Simulation summary

LaCrCl5F (I4mm, no. 107)
functional: optPBE-vdW
remark: doubtful: the cell and its end members may not have kept one structure
mixing energy relative to LaCrF6 and LaCrCl6 in the Fm-3m structure: 2.901 meV/atom

LaSF (lanthanum fluoride sulfide) (P4/nmm, no. 129)
functional: DD-r2SCANH
calculated widest gap in the density of states around E_F: 3.030 eV
calculated gap between the highest occupied and lowest unoccupied levels: 3.030 eV
experiment: band gap 2.8 eV (optical absorption edge)

Ni4Cu3 (I4/mmm, no. 139), V_Cu⁰ center (next to 8 Cu and 4 Ni), in the copper-rich limit, using a cell of 35 atoms
functional: PET-OMat-S (machine-learned potential)
formation energy: 1.3 eV

In2AlPAs2 (I-4m2, no. 119)
functional: SCAN+rVV10
calculated energy gap: 1.0 eV

HfTiNi2Si2 (Amm2)
functional: BLYP
density of states within about 0.4 eV of the Fermi energy: 0.667 states/eV per atom

BaMg2Sn2(100) (P4/nmm, no. 129), thickness t = 4.9 Å
functional: PET-OMAD-S (machine-learned potential)
surface energy σ: 0.6 J m⁻²

L12 AuCu3 (Pm-3m), Pd substituting for Au, 1 in 8
functional: DFT (r2SCAN)
density of states within about 0.4 eV of the Fermi energy: 0.267 states/eV per atom

Sc2GeO5 (C2/c), neutral O vacancy (site 5 of 8), 48-atom cell, from the pure elements
functional: DFT (r2SCAN)
formation energy: 4.5 eV

Sc3NiZn2 (P2/m, no. 10)
functional: WC
density of states within about 0.4 eV of the Fermi energy: 0.767 states/eV per atom

Sr2Au2Ge3 (P21/m, no. 11)
functional: DFT (r2SCAN)
lattice constant a: 4.645 Å
b-axis lattice constant: 7.143 Å
unit-cell edge length c: 9.987 Å

B19 TiPd (Pmma), (100) surface, 6.8 Å film
functional: HSE12s
calculated energy gap: 0.0 eV

ZnTe (zinc telluride) (P63mc, no. 186), (10-10) surface plane, thickness t = 7.4 Å
functional: DFT (r2SCAN)
ionization energy: 5.4 eV
experiment: ZnTe (phase not stated): ionisation energy 5.76 eV (photothreshold)

In3GaAs4 (Pmm2), Al substituting for In (site 2 of 2), 1 in 12
functional: PET-OMAD-S (machine-learned potential)
ΔE_sub: -0.4 eV

Sr2CoTeO6 (P21/c)
functional: hybrid DFT (HSE06)
calculated widest gap in the density of states around E_F: 3.065 eV
calculated gap between the highest occupied and lowest unoccupied levels: 3.065 eV
maximum atom-resolved spin moment: 2.696 μ_B
experiment: ordered moment 2.25 μB (for Co, 4 K, neutron powder diffraction)

ζ-niobium(V) oxide, Ni_Nb center, on 1 of 8 sublattice sites
functional: r2SCAN+rVV10
total magnetic moment per cell: 1 μ_B
maximum atom-resolved spin moment: 0.802 μ_B

LaZnAl (C2/m, no. 12), V_Al⁰ center, 24-atom cell, chemical potentials of the pure elements
functional: TM
remark: doubtful: it includes the strain energy of another functional's geometry
formation energy: 2.0 eV

AgHg2TlS4 (I-42m), Sb substituting for Hg, 1 in 8
functional: DFT-PBEsol
ΔE_sub: 1.0 eV

Cd3STe2 (P1, no. 1), P_Te center (site 1 of 4), on 1 of 8 sublattice sites
functional: PBEsol+D3(BJ)
remark: doubtful: it includes the strain energy of another functional's geometry
ΔE_sub: 1.0 eV

LiMn2Rh3 (P4/mmm, no. 123)
functional: DFT-PBEsol
calculated energy gap: 0.0 eV

AgCu2 (Cm, no. 8), Cu_Ag⁰ center (site 1 of 3), 36-atom simulation cell
functional: SCAN+rVV10
density of states within about 0.4 eV of the Fermi energy: 0.289 states/eV per atom

Ta5Rh4Pd(101) (P4/mmm, no. 123), thickness t = 8.4 Å
functional: DFT (r2SCAN)
⟨d_NN⟩: 2.676 Å
distance between the top and bottom atomic planes of the slab: 7.661 Å
smallest interatomic separation: 2.602 Å

η-Ti3N2(11-20), thickness t = 4.5 Å
functional: DFT (LDA)
vacuum work function: 3.2 eV

Y5SiTe5 (C2/m, no. 12)
functional: hybrid DFT (HSE06)
density of states within about 0.4 eV of the Fermi energy: 0.217 states/eV per atom

Mg2Pd5Au5 (C2/m, no. 12)
functional: EAM (force field)
bulk modulus K: 144 GPa